SmAu2In (Fm-3m, cubic)
functional: GGA-PBE
ρ: 12.30 g/cm³
energy above the convex hull of competing phases: -47 meV/atom
D(EF): 0.40 per eV per atom

Sr2Sb2O2Se3 (C2/m), start: r²SCAN
functional: GW (G0W0@r2SCAN)
calculated band gap Eg: 1.49 eV
experimental value: Sr2Sb2O2Se3 (P21/c): band gap 1.72 eV (powder, diffuse reflectance)

Cs2ZnFeO4 (I-4, tetragonal), double counting: following, kelvin: 600
functional: PBEsol+DMFT at 600 K, paramagnetic
DMFT band gap in the paramagnetic phase: 0.3 eV
maximum single-axis long-lived local moment of the paramagnetic phase from DMFT: 3.8 Bohr magnetons
maximum instantaneous local moment along a single axis (DMFT): 3.93 Bohr magnetons

BaFe2O2S2 (C2/m, monoclinic)
functional: HSE
calculated band gap Eg: 3.01 eV